Simulation summary

Pb3EuSrLi (Fmmm, orthorhombic)
functional: PBE+U
maximum site-projected spin moment: 6.760 μ_B

Co3Mn (Pm-3m)
functional: DFT (PBEsol)
remark: doubtful
net magnetic moment μ: 0.31 μ_B/atom
experimental value: Co0.75Mn0.25 (alloy, Fm-3m): saturation moment per atom 0.5 μB (magnetisation)

Ni10ZrBa (P6/mmm, hexagonal), biaxial ε_∥ = +2%, (0001) plane
functional: DFT (PBEsol)
D(E) averaged from about 0.4 eV below to about 0.4 eV above E_F: 1.247 states/eV per atom
spin polarisation near the Fermi level: -36.29 %
maximum site-projected spin moment: 0.383 μ_B

TiBiO3 (Pm-3m)
functional: r2SCAN meta-GGA
bulk modulus B: 192 GPa

BiNaO2 (R-3m, rhombohedral)
functional: r2SCAN meta-GGA
calculated E_gap: 1.32 eV

SnLi2Pb (Fm-3m, cubic)
functional: DFT-LDA
E_f: -0.35 eV/atom

ordered In0.5Ga0.25Al0.25As (Pmm2, orthorhombic), +1.5% equibiaxial strain in (100), other strain components zero
functional: DFT (PBE)
average nearest-neighbour interatomic distance: 2.587 Å
min. In–1NN distance: 2.671 Å
maximum first-shell bond length around indium: 2.683 Å

α-GaF3, in the AlF3 lattice
functional: PBE0
calculated E_gap: 8.18 eV
experimental value: unstrained GaF3 (R-3c): band gap 9.8 eV